Simulation summary

compound  symmetry  system  measured  method  remark  highest zone-center phonon [cm-1]
Cd4SSe2Te  Cm  -  -  Stillinger-Weber (force field)  without LO-TO splitting  356
La2BiNiO6  P4/mmm  -  -  MACE-MPA-0 (machine-learned potential)  without LO-TO splitting  674
SiGe5P8  Pm  -  -  PET-OMat-S (machine-learned potential)  without LO-TO splitting  485
HfZrS2Se2  Pm  +2.4% uniaxial strain along [010]  -  PBE+D3(BJ)  without LO-TO splitting  300
wurtzite copper(I) chloride  P63mc  (0001) plane strained biaxially by -1.5%  unstrained CuCl (F-43m): highest zone-centre phonon 173 cm⁻¹ (single crystal, 80 K, Raman)  LDA  without LO-TO splitting  298
PbHgTe2  R-3m  -  -  PET-OMat-S (machine-learned potential)  without LO-TO splitting  101
Cd4SrBaSb4  P2/m  -  -  PBE  without LO-TO splitting  133
B2AsSb  P-4m2  under biaxial strain of +2% in the (001) plane, other dimensions fixed  -  WC  without LO-TO splitting  641
ZnMgO2  Pmc21  [100] axis strained uniaxially by +1%  -  r2SCAN  without LO-TO splitting  554
CoRuSi4  P4/mmm  -  -  SevenNet-0 (machine-learned potential)  without LO-TO splitting  344
MoCaSr2O6  Fm-3m  -  -  PBE  without LO-TO splitting  817
AlBiLaScO6  R3  -  -  CHGNet 0.3.0 (machine-learned potential)  without LO-TO splitting  656
CdSiCS  P3m1  [0001] axis strained uniaxially by -0.5%  -  SevenNet-0 (machine-learned potential)  without LO-TO splitting  673
TeO2Se  P4/mmm  -  -  PET-OMat-S (machine-learned potential)  without LO-TO splitting  511
Ta2CP  P63/mmc  -  -  PBEsol  without LO-TO splitting  658
TiZr2N  P63/mmc  -  -  MACE-MPA-0 (machine-learned potential)  without LO-TO splitting  441